Formula; Space group; Case; Method; Remark; Result; observed
SrB6 (strontium hexaboride); Pm-3m, No. 221; (1 1 0) slab, 5.9 Å film; TPSS; -; theoretical bandgap 0.00 eV; bulk SrB6 (cubic hexaboride, Pm-3m): band gap 1.15 eV (single crystal, ARPES)
Fr4NaAg3S4; C2/m, No. 12; -; DFT-r2SCAN; -; "density ρ 5.298 g/cm3; mean distance to the closest neighbouring atom 2.800 Å; lattice constant a 15.84 Å; b-axis lattice constant 7.228 Å; c 8.836 Å; conventional unit-cell parameter β 122.1 deg"; -
Mo2Se3Te; P-1; -; rVV10; -; theoretical bandgap 0.00 eV; Mo2Se3Te (alloy, P63/mmc): optical gap 1.42 eV (1 layer, photoluminescence peak)
Li2TiTeO6; R3, No. 146; Zr on the Ti site (Zr_Ti), 1 in 4; DFT-r2SCAN; -; energy of substitution -0.95 eV; -
Ba3RuN3; P6_3/m, No. 176; neutral Ru-site vacancy (V_Ru), 28-atom cell; DFT-r2SCAN; -; density of states N(E) averaged over approximately EF ± 0.4 eV 0.642 states/eV per atom; -
CdGa5Al5O16; Cm, No. 8; Zn on the Ga site (Zn_Ga) (site 3 of 4), 1 in 5; DFT-HSE06; doubtful: it includes the strain energy of another functional's geometry; energy of substitution 3.53 eV; -
(1 0 1) Fe2Ge surface; I4/mmm, No. 139; 11.3 Å film; DFT-HSE06; -; vacuum work function 3.56 eV; -
(10-11) Ta3Nb4Co6 surface; R-3m, No. 166; 12.6 Å film; DFT-PBEsol; -; density of states N(E) averaged over approximately EF ± 0.2 eV 1.226 states/eV per atom; -
Ti12AgZn3; P4/mmm, No. 123; Sn on the Zn site (Sn_Zn) (site 2 of 2), 1 in 6; DFT-HSE06; -; energy of substitution -1.12 eV; -
SmCsSe2; R-3m; -; HISS; -; magnetic moment 1.25 μ_B/atom; -
MgB4; Pnma; (001) surface, 11.1 Å film; DFT-PBEsol; -; surface energy 2.43 J/m2; -
ordered Hf0.25Zr0.75P; Pm-3m, No. 221; neutral C at an interstitial site (C_i), 32-atom cell; DFT-r2SCAN; -; largest displacement of a host atom 0.255 Å; -